Simulation summary

Q: What does LDA give for titanium orthosilicate (P6_3mc, hexagonal)?
A: The mean electron effective mass is 2.74 electron masses.

Q: What does SevenNet-l3i5 (machine-learned potential) give for CdCu2O3 (P3m1) (-0.8% biaxial strain in the (0001) plane)?
A: The volume is 13.3 Å³ per atom.

Q: What does PBE+D3(BJ) give for In6 S3 Se2 Te1 (Cm, monoclinic) (uniaxial [100] strain of -3.6%)?
A: The mean electron effective mass is 0.11 electron masses.

Q: What does PBEsol give for Cd1 Mg1 O4 Zn2 (P3m1, trigonal)?
A: The mean electron effective mass is 0.14 electron masses.

Task: estimate the PBE result for RbLuAsI (R3m) (remark: doubtful: it includes the strain energy of another functional's geometry).
Answer: formation energy -1.13 eV per atom

Q: What does MACE-MPA-0 (machine-learned potential) give for Ge2 Ir3 La1 (P6/mmm, hexagonal) (uniaxial strain ∥ [1-100]: +3%, transverse dimensions constant) (remark: without LO-TO splitting)?
A: The highest zone-center phonon frequency is 215 cm⁻¹.

Task: estimate the HSE06@PBE result for a 2D sheet of Bi1 Sb1 Sn1 Te4 (uniaxial strain εyy = +2%, y in-plane and ⊥ shortest lattice vector).
Answer: theoretical band gap 0.89 eV

Q: What does PBE give for CuPt-ordered Ga2PAs?
A: The lattice constant a is 3.978 Å, the lattice constant c is 19.50 Å, the density is 4.572 g/cm³ and the mean distance to the nearest neighbour is 2.412 Å.

Task: estimate the MS2 result for MnSe (P63/mmc) (remark: not the ground state; doubtful).
Answer: volume 20.1 Å³ per atom
Experimentally, MnSe (P63mc) has a volume of 24.70 Å³/atom (diffraction).

Q: What does PBEsol give for TiPdNi2Si4 (Pm) (+3.6% shear strain between [001] and [010])?
A: The density of states within about 0.2 eV of the Fermi level is 0.572 states/eV per atom, the energy relative to the unstrained cell is 2.614 meV/atom and the shear stress is 1.665 GPa.

Task: estimate the PBEsol result for Pd1 Pt1 Si2 (Pmc2_1, orthorhombic).
Answer: volume 14.7 Å³ per atom

Q: What does LDA give for Al1 Ga2 N3 (P3m1, trigonal)?
A: The mean electron effective mass is 0.25 electron masses.

Task: estimate the PET-OMat-S (machine-learned potential) result for Co2 Cu2 Ni3 (Cm, monoclinic).
Answer: shear modulus (Hill average) 79.52 GPa, Young's modulus (Hill average) 207.9 GPa, Poisson's ratio (Hill average) 0.307, longitudinal speed of sound in a polycrystal 5.627 km/s, transverse speed of sound in a polycrystal 2.968 km/s and elastic Debye temperature 443.4 K

Task: estimate the PBE result for O9 Pb3 Sn1 Ti2 (Cm, monoclinic) ([001], [010] shear strain component = +4.5%).
Answer: hole mass (harmonic mean over directions) 0.532 m_e

Task: estimate the r²SCAN+rVV10 result for Co2 Pd3 Pt2 Si1 (Pm, monoclinic) (remark: doubtful: it includes the strain energy of another functional's geometry).
Answer: formation energy -0.15 eV per atom

Task: estimate the MACE-MPA-0 (machine-learned potential) result for Ge1 Sc2 Se1 Te3 (Imm2, orthorhombic) (uniaxial [001] strain of +1.5%).
Answer: energy relative to the unstrained cell 0.817 meV/atom and uniaxial stress, positive in tension 0.599 GPa

Q: What does PBEsol give for Al5 As5 Ga3 N3 (Cm, monoclinic) (+1.5% (100) biaxial strain)?
A: The longest distance from Ga to its first shell of neighbours is 2.667 Å and the strain normal to the (100) plane is -1.158 %.

Q: What does PBEsol give for C3 N1 Ta4 (Pm-3m, cubic) (remark: doubtful)?
A: The density of states within about 0.2 eV of the Fermi level is 0.321 states/eV per atom.

Task: estimate the LDA result for MnFe3Ge8 (C222).
Answer: density of states within about 0.4 eV of the Fermi level 0.594 states/eV per atom, spin polarisation near the Fermi level -20.78 % and largest spin moment on one atom 1.145 μB

Q: What does PET-MAD-S 1.6+D3(BJ) (machine-learned potential) give for copper aluminum ditelluride (P3m1, trigonal)?
A: The volume is 27.1 Å³ per atom.

Task: estimate the MACE-MPA-0 (machine-learned potential) result for Cr2 Ni3 Zn1 (P4/mmm, tetragonal).
Answer: shear modulus (Hill average) 88.38 GPa, Young's modulus (Hill average) 225.2 GPa, elastic constant C11 273.9 GPa, elastic constant C12 63.34 GPa, elastic constant C13 132.8 GPa and elastic constant C33 316.0 GPa

Q: What does PBE give for Ca3 O4 Zn1 (P-6m2, hexagonal)?
A: The hole mass (harmonic mean over directions) is 2.077 m_e, the shear modulus (Hill average) is 29.99 GPa, the Young's modulus (Hill average) is 80.90 GPa, the elastic constant C11 is 110.0 GPa and the elastic constant C12 is 88.76 GPa.

Task: estimate the LDA result for palladium(II) selenide (P4_2/mmc, tetragonal).
Answer: density of states within about 0.2 eV of the Fermi level 0.318 states/eV per atom and mean Fermi velocity 2.609 10⁵ m/s

Q: What does r²SCAN+rVV10 give for Re1 Te4 W1 (P-6m2, hexagonal) (P = 6 GPa)?
A: The change in volume is -11.18 %.

Task: estimate the PBEsol result for Cd1 S3 Zn2 (P3m1, trigonal) (+2.4% (0001) biaxial strain).
Answer: theoretical smallest direct gap 1.259 eV

Q: What does PBEsol give for Ge1 Si1 (Pmma, orthorhombic)?
A: The formation energy is 0.01 eV per atom.

Task: estimate the PBE result for HfZr2N3 (I4/mmm).
Answer: density of states within about 0.2 eV of the Fermi level 0.308 states/eV per atom

Q: What does PBEsol+D3(BJ) give for wurtzite gallium antimonide (P6_3mc, hexagonal) (remark: without LO-TO splitting)?
A: The highest zone-center phonon frequency is 236 cm⁻¹.
When GaSb (F-43m) is measured, the highest zone-centre phonon is 226 cm⁻¹ (by Raman scattering, on a bulk sample).

Q: What does BKS (force field) give for stishovite (SiO2) (P42/mnm) (at 4 GPa)?
A: The enthalpy relative to the P41212 structure is -226.9 meV/atom.

Task: estimate the PBE+D3(BJ) result for tetragonal BiOBr (P4/nmm) (+0.8% biaxial strain in the (001) plane).
Answer: static dielectric constant 47.2

Task: estimate the PET-OMat-S (machine-learned potential) result for Y2InGaO6 (P-6m2).
Answer: volume 13.6 Å³ per atom

Task: estimate the PBEsol result for tetragonal yttrium dicarbide.
Answer: volume 13.5 Å³ per atom
Measurements on it find a volume of 13.95 Å³/atom (diffraction).